| Compound | Symmetry | System | experiment | Functional | Remark | Work function [eV] |
|---|---|---|---|---|---|---|
| MnTe2(001) surface | Pa-3, cubic | 13.4 Å slab | - | DFT (PBE) | - | 4.64 |
| NiRuSi2(001) surface | P21, monoclinic | 9.1 Å slab | - | DFT-LDA | - | 4.68 |
| SnAlSrH(11-20) surface | P3m1, trigonal | 6.7 Å slab | - | DFT (PBEsol) | doubtful | 3.98 |
| orthorhombic PtGe(100) surface | - | 8.6 Å slab | - | DFT (PBE) | - | 4.66 |
| NbWS2Te2 | - | sheet | - | PBEsol+SOC | doubtful | 5.55 |
| AlB2-type YB2(11-20) surface | - | 11.5 Å slab | - | DFT (PBEsol) | - | 2.98 |
| CuZrSiAs(100) surface | P4/nmm, tetragonal | 7.3 Å slab | - | DFT (PBEsol) | - | 4.59 |
| ZnNiSb(110) surface | F-43m, cubic | 8.3 Å slab | - | DFT (PBEsol) | - | 4.65 |
| Pt3Sc2Si2(010) surface | Pbam, orthorhombic | 8.7 Å slab | - | DFT (PBEsol) | - | 3.80 |
| ZrHfSe2Te2 | P2/m, monoclinic | atomically thin sheet, 1 ML | - | DFT-LDA | - | 5.19 |
| L10-ordered GaMn(110) surface | - | 7.6 Å slab | - | DFT (PBE) | - | 4.33 |
| Al | Fm-3m | (111) surface, 9.3 Å film | work function = 4.26 eV (fcc, (111) face, photoelectric) | r2SCAN meta-GGA | - | 4.05 |
| Nb | Im-3m | (111) surface, 12.3 Å film | work function = 4.36 eV (bcc, single crystal, (111) face) | DFT (PBEsol) | - | 3.89 |
| NbSiAs(100) surface | P4/nmm, tetragonal | 8.8 Å slab | - | DFT (PBE) | - | 4.49 |
| 1T-NiTe2 | P-3m1 | (10-10) surface, 13.3 Å film | NiTe2 (P-3m1): work function = 4.5 eV (single crystal, (0001) face, 300 K, low-energy cutoff in two-photon photoemission) | DFT (PBEsol) | - | 4.70 |
| Co2LaGe2(101) surface | I4/mmm, tetragonal | 11.4 Å slab | - | r2SCAN meta-GGA | - | 4.51 |
| Heusler Ni2MnSn | Fm-3m | (110) surface, 4.3 Å film | - | DFT (PBE) | - | 4.31 |
| Nb2HfCN2(10-10) surface | P-3m1, trigonal | 5.5 Å slab | - | DFT (PBEsol) | - | 4.22 |
| D019 Fe3Ge(0001) surface | P63/mmc, hexagonal | 4.2 Å slab | - | DFT (PBE) | - | 4.33 |
| MoTiN2(10-10) surface | P-3m1, trigonal | 5.0 Å slab | - | DFT (PBE) | - | 4.30 |
| TaNbAsP | Imm2 | (010) surface, 5.1 Å film | - | DFT (PBEsol) | doubtful: the cell's symmetry or starting geometry may have kept it from a lower structure | 4.54 |
| NbRu2Al | Fm-3m | (110) surface, 8.7 Å film | - | r2SCAN meta-GGA | - | 4.49 |
| 3R-NbS2 | R3m, rhombohedral | atomically thin sheet, 2-layer stack | - | r²SCAN+rVV10 | - | 6.27 |
| TiSSe | P3m1, trigonal | atomically thin sheet, 5-layer stack | - | optB88-vdW | doubtful | 5.59 |